{"compound": "HfZrCN", "space_group": "P4/mmm", "method": "DFT (PBEsol)", "cell parameter a [angstrom]": 3.244, "c lattice constant [angstrom]": 4.578, "crystal density [g cm⁻³]": 10.19, "mean nearest-neighbour distance [angstrom]": 2.289, "shortest bond length from Hf to its first coordination sphere [angstrom]": 2.289, "longest Hf–X distance (X = first-shell neighbor) [angstrom]": 2.294}
{"compound": "Ta3Nb2Ru5", "space_group": "P4/mmm", "system": "(110) biaxial strain, ε = -2%", "method": "DFT (PBEsol)", "cell parameter a [angstrom]": 3.034, "c lattice constant [angstrom]": 16.62, "crystal density [g cm⁻³]": 13.41, "mean nearest-neighbour distance [angstrom]": 2.649, "shortest bond length from Ru to its first coordination sphere [angstrom]": 2.619, "longest Ru–X distance (X = first-shell neighbor) [angstrom]": 3.182}
{"compound": "InGa4AsSb4", "space_group": "R3m", "system": "(0001) biaxial strain, ε = -2%", "method": "DFT (PBEsol)", "cell parameter a [angstrom]": 4.233, "c lattice constant [angstrom]": 53.67, "crystal density [g cm⁻³]": 5.717, "mean nearest-neighbour distance [angstrom]": 2.602, "shortest bond length from As to its first coordination sphere [angstrom]": 2.548, "longest As–X distance (X = first-shell neighbor) [angstrom]": 2.624}
{"compound": "WMoS3Se", "space_group": "P3m1", "system": "(0001) biaxial strain, ε = -0.5%", "method": "PBE+D3(BJ)", "cell parameter a [angstrom]": 3.167, "c lattice constant [angstrom]": 12.28, "crystal density [g cm⁻³]": 7.080, "mean nearest-neighbour distance [angstrom]": 2.423, "shortest bond length from W to its first coordination sphere [angstrom]": 2.403, "longest W–X distance (X = first-shell neighbor) [angstrom]": 2.523}
{"compound": "Sb4S3Te3", "space_group": "C2/m", "method": "DFT (LDA)", "cell parameter a [angstrom]": 19.05, "unit-cell edge length b [angstrom]": 4.062, "c lattice constant [angstrom]": 7.024, "crystal density [g cm⁻³]": 5.936, "mean nearest-neighbour distance [angstrom]": 2.780, "β angle of the conventional unit cell [degrees]": 96.16}
{"compound": "SiC", "space_group": "R3m", "method": "rev-vdW-DF2", "cell parameter a [angstrom]": 3.095, "c lattice constant [angstrom]": 21.78, "crystal density [g cm⁻³]": 2.210, "mean nearest-neighbour distance [angstrom]": 1.787, "measured": "SiC (2H, P63mc): density = 3.2187 g/cm³ (298 K, from lattice parameters)"}
{"compound": "BeHgZn2Te4", "space_group": "Pm", "system": "(001) biaxial strain, ε = +3%", "method": "DFT (PBEsol)", "cell parameter a [angstrom]": 7.258, "unit-cell edge length b [angstrom]": 4.396, "c lattice constant [angstrom]": 7.257, "crystal density [g cm⁻³]": 6.102, "mean nearest-neighbour distance [angstrom]": 2.585, "shortest bond length from Hg to its first coordination sphere [angstrom]": 2.784}
{"compound": "CaLi2Si2", "space_group": "I4/mmm", "system": "at 6 GPa", "method": "DFT (LDA)", "cell parameter a [angstrom]": 3.886, "c lattice constant [angstrom]": 10.79, "crystal density [g cm⁻³]": 2.245, "mean nearest-neighbour distance [angstrom]": 2.488}
{"compound": "Pt2NCl", "space_group": "P42", "system": "+1.5% biaxial strain in the (001) plane", "method": "DFT (PBE)", "remark": "doubtful", "cell parameter a [angstrom]": 7.624, "c lattice constant [angstrom]": 5.901, "crystal density [g cm⁻³]": 8.513, "lattice strain perpendicular to the (001) planes [%]": -0.905}
{"compound": "orthorhombic LaInO3", "space_group": "Pnma", "system": "(001) biaxial strain, ε = +1%", "method": "DFT (PBE)", "cell parameter a [angstrom]": 6.071, "unit-cell edge length b [angstrom]": 8.430, "c lattice constant [angstrom]": 5.714, "crystal density [g cm⁻³]": 6.853, "mean nearest-neighbour distance [angstrom]": 2.235, "shortest bond length from In to its first coordination sphere [angstrom]": 2.188, "measured": "LaInO3 (Pnma): a = 5.932, b = 8.214, c = 5.718 Å (powder XRD, on the paper's own axes)"}
{"compound": "MoReS4", "space_group": "Cm", "system": "under uniaxial strain of +2.4% in the [010] direction", "method": "PBE+D3(BJ)", "cell parameter a [angstrom]": 12.03, "unit-cell edge length b [angstrom]": 3.194, "c lattice constant [angstrom]": 5.429, "crystal density [g cm⁻³]": 6.602, "mean nearest-neighbour distance [angstrom]": 2.386, "shortest bond length from S to its first coordination sphere [angstrom]": 2.365}
{"compound": "GaB5P3As3", "space_group": "P3m1", "system": "under uniaxial strain of +1% in the [0001] direction", "method": "DFT (PBEsol)", "cell parameter a [angstrom]": 3.342, "c lattice constant [angstrom]": 17.17, "crystal density [g cm⁻³]": 4.415, "mean nearest-neighbour distance [angstrom]": 2.043, "shortest bond length from Ga to its first coordination sphere [angstrom]": 2.310, "longest Ga–X distance (X = first-shell neighbor) [angstrom]": 2.429}
{"compound": "sinoite (Si2N2O)", "system": "(010) biaxial strain, ε = -4.5%", "method": "DFT (PBEsol)", "cell parameter a [angstrom]": 8.529, "unit-cell edge length b [angstrom]": 5.619, "c lattice constant [angstrom]": 4.649, "crystal density [g cm⁻³]": 2.987, "mean nearest-neighbour distance [angstrom]": 1.652, "shortest bond length from O to its first coordination sphere [angstrom]": 1.620, "measured": "Si2N2O (Cmc21): a = 8.872, b = 5.492, c = 4.849 Å (diffraction, on the paper's own axes); unstrained Si2N2O (orthorhombic, Cmc21): density = 2.81 g/cm³ (theoretical density)"}
{"compound": "eta-carbide Mo3Co3C", "method": "DFT (PBE)", "cell parameter a [angstrom]": 11.04, "measured": "a = 11.07 Å (powder X-ray diffraction)"}
{"compound": "GaBN2", "space_group": "Pmm2", "system": "at p = 1.5 GPa", "method": "r2SCAN+rVV10", "cell parameter a [angstrom]": 2.770, "unit-cell edge length b [angstrom]": 6.127, "c lattice constant [angstrom]": 5.057, "crystal density [g cm⁻³]": 4.201, "mean nearest-neighbour distance [angstrom]": 1.539, "shortest bond length from N to its first coordination sphere [angstrom]": 1.402}
{"compound": "In2GaSbAs2", "space_group": "P3m1", "system": "under uniaxial strain of -0.8% in the [0001] direction", "method": "DFT (PBEsol)", "cell parameter a [angstrom]": 4.318, "c lattice constant [angstrom]": 10.55, "crystal density [g cm⁻³]": 5.568, "mean nearest-neighbour distance [angstrom]": 2.610, "shortest bond length from As to its first coordination sphere [angstrom]": 2.583, "longest As–X distance (X = first-shell neighbor) [angstrom]": 2.639}
{"compound": "PbGe2Te3", "space_group": "P-3m1", "system": "(0001) biaxial strain, ε = +0.5%", "method": "DFT (PBE)", "cell parameter a [angstrom]": 4.375, "c lattice constant [angstrom]": 10.79, "crystal density [g cm⁻³]": 6.828, "mean nearest-neighbour distance [angstrom]": 3.063, "shortest bond length from Ge to its first coordination sphere [angstrom]": 3.022, "longest Ge–X distance (X = first-shell neighbor) [angstrom]": 3.032}
{"compound": "PdNi3Si4", "space_group": "Pm", "system": "(100) biaxial strain, ε = +2%", "method": "DFT (PBE)", "cell parameter a [angstrom]": 5.209, "unit-cell edge length b [angstrom]": 3.438, "c lattice constant [angstrom]": 5.911, "crystal density [g cm⁻³]": 6.194, "mean nearest-neighbour distance [angstrom]": 2.335, "shortest bond length from Si to its first coordination sphere [angstrom]": 2.269}
{"compound": "HfTi3Ge2Si6", "space_group": "P2", "system": "at p = 3 GPa", "method": "DFT (PBE)", "cell parameter a [angstrom]": 4.889, "unit-cell edge length b [angstrom]": 8.387, "c lattice constant [angstrom]": 4.988, "crystal density [g cm⁻³]": 5.919, "mean nearest-neighbour distance [angstrom]": 2.580, "shortest bond length from Si to its first coordination sphere [angstrom]": 2.560}
{"compound": "Ba2YPaO6", "space_group": "Fm-3m", "system": "at 2.5 GPa", "method": "DFT (r2SCAN)", "cell parameter a [angstrom]": 8.744, "crystal density [g cm⁻³]": 6.862, "mean nearest-neighbour distance [angstrom]": 2.350, "measured": "Ba2YPaO6 (Fm-3m) at ambient pressure: a = 8.718 Å (X-ray powder camera)"}
{"compound": "NbMoSi4", "space_group": "Cmme", "method": "DFT (PBE)", "cell parameter a [angstrom]": 4.610, "unit-cell edge length b [angstrom]": 8.054, "c lattice constant [angstrom]": 9.190, "crystal density [g cm⁻³]": 5.864, "mean nearest-neighbour distance [angstrom]": 2.645}
{"compound": "AlYO3", "space_group": "P3m1", "system": "-1% biaxial strain in the (0001) plane", "method": "DFT (PBEsol)", "cell parameter a [angstrom]": 3.283, "c lattice constant [angstrom]": 6.306, "crystal density [g cm⁻³]": 4.623, "mean nearest-neighbour distance [angstrom]": 1.956, "shortest bond length from Al to its first coordination sphere [angstrom]": 1.778, "longest Al–X distance (X = first-shell neighbor) [angstrom]": 1.908, "measured": "AlYO3 (orthorhombic, Pnma): density = 5.35 g/cm³ (single crystal, undoped)"}
{"compound": "Ga2AlP3", "space_group": "P3m1", "system": "-2% uniaxial strain along [0001]", "method": "DFT (PBEsol)", "cell parameter a [angstrom]": 3.869, "c lattice constant [angstrom]": 9.247, "crystal density [g cm⁻³]": 3.593, "mean nearest-neighbour distance [angstrom]": 2.336, "shortest bond length from Al to its first coordination sphere [angstrom]": 2.341, "longest Al–X distance (X = first-shell neighbor) [angstrom]": 2.355}
{"compound": "Hf3Zr2O10", "space_group": "R-3m", "system": "at p = 12 GPa", "method": "DFT (PBEsol)", "cell parameter a [angstrom]": 3.514, "c lattice constant [angstrom]": 43.04, "crystal density [g cm⁻³]": 9.501, "mean nearest-neighbour distance [angstrom]": 2.144, "shortest bond length from O to its first coordination sphere [angstrom]": 2.136, "longest O–X distance (X = first-shell neighbor) [angstrom]": 2.170}